Computed values

In experiments on LiBa4Ta3O12 (P63mc), the volume is 13.91 Å³/atom (diffraction). We ran HSEsol on 8H hexagonal perovskite LiBa4Ta3O12 and found that its cell volume per atom is 13.5 A^3/atom.
In the lab, Ru (P63/mmc) shows a = 2.71 Å (hcp). We ran BEEF-vdW on hcp Ru [P63/mmc] and found that its unit-cell edge length a is 2.730 Å and its unit-cell parameter c is 4.309 Å.
We ran r²SCAN, corrected for spin-orbit coupling on C15 TaCo2 [Fd-3m] and found that its heat of formation is -0.11 eV atom⁻¹.
We ran BLYP on cubic UN and found that its magnetic moment is 0.73 Bohr magnetons per atom.
As measured, InCl3 (C2/m) has a formation enthalpy of -128.5 kcal/mol, or -1.393 eV/atom (298 K). When InCl3 [C2/m] is calculated with HSE06, the heat of formation is -1.25 eV atom⁻¹.
When NiNb2O6 [Pbcn] is calculated with rVV10, the heat of formation is -2.45 eV atom⁻¹.
When Sc2Al [P63/mmc] is calculated with revPBE, the heat of formation is -0.34 eV atom⁻¹.
We ran HSE06, corrected for spin-orbit coupling on PbBi2S4 [Pnma] (remark: it relaxed far from the starting structure) and found that its heat of formation is -0.28 eV atom⁻¹.
When AuSn (P63/mmc) is measured, a = 4.322, c = 5.523 Å (NiAs type, 298 K). We ran PBEsol on yuanjiangite (AuSn) and found that its unit-cell edge length a is 4.333 Å and its unit-cell parameter c is 5.549 Å.
Experimentally, BaSnS2 (P21/c) has a band gap of 2.4 eV (monoclinic). We ran PBE on BaSnS2 [P21/c] and found that its computed electronic band gap is 1.60 eV.
When OsO4 [C2/c] is calculated with r²SCAN0, the computed electronic band gap is 5.97 eV.
Experiment gives ScAg (Pm-3m) a = 3.412 Å (CsCl type, 298 K). When CsCl-type ScAg is calculated with PBE, the unit-cell edge length a is 3.438 Å.
When BaO (Fm-3m) is measured, the bulk modulus is 75.4 GPa (rock salt, 298 K, adiabatic, Hill average of single-crystal constants, ultrasonic pulse). We ran r²SCAN+rVV10 on rock-salt BaO and found that its B_0 is 79 GPa.
Measurements on LaP (Fm-3m) find a = 6.01 Å (rock-salt). When rock-salt LaP [Fm-3m] is calculated with optB86b-vdW, the unit-cell edge length a is 6.018 Å.
As measured, CaCO3 (R-3c) has a bulk modulus of 76.8 GPa (calcite). When calcite CaCO3 [R-3c] is calculated with r²SCAN, Reuss's bound, as under hydrostatic pressure, the B_0 is 79 GPa.
When ErCl3 [C2/m] is calculated with MS2, the unit-cell edge length a is 6.818 Å, the cell parameter along the b axis is 11.785 Å, the unit-cell parameter c is 6.732 Å and the lattice parameter β is 109.05 deg.
We ran r²SCAN on Ce7Ni3 [P63mc] and found that its cohesive energy is 4.31 eV atom⁻¹.
In the lab, NiAl (Pm-3m) shows a bulk modulus of 158 GPa. When B2 NiAl is calculated with PBEsol, the B_0 is 174 GPa.
When Mn5Si3 (P63/mcm) is measured, the ordered moment is 2.3 μB (for Mn, the largest of the sites' moments). We ran r²SCAN+rVV10 on D8₈ Mn5Si3 and found that its Mn spin moment is 3.24 Bohr magnetons.
When Pb2MnO4 [P-421c] is calculated with vdW-DF3-opt2, the heat of formation is -1.54 eV atom⁻¹.
In the lab, CsLu7S11 (Cmce) shows a = 15.228, b = 13.357, c = 18.777 Å (293 K, diffraction, on the paper's own axes). When CsLu7S11 [Cmce] is calculated with PBE+D3, the unit-cell edge length a is 15.107 Å, the cell parameter along the b axis is 13.269 Å and the unit-cell parameter c is 18.653 Å.
In experiments on FePd3 (Pm-3m), the ordered moment is 3.1 μB (ordered, for Fe) and the ordered moment is 0.51 μB (Cu3Au type, for Pd, 300 K, neutron diffraction and magnetization). We ran r²SCAN-L on L12 FePd3 [Pm-3m] and found that its Fe spin moment is 3.40 Bohr magnetons and its Pd spin moment is 0.36 Bohr magnetons.
Experiment gives TiOBr (Pmmn) a = 3.485 Å (short in-plane axis, on the paper's own axes). We ran SCAN on TiOBr [Pmmn] and found that its unit-cell edge length a is 3.502 Å, its cell parameter along the b axis is 3.764 Å and its unit-cell parameter c is 8.772 Å.
We ran HSEsol on CePt [Cmcm] and found that its magnetic moment is 0.54 Bohr magnetons per atom.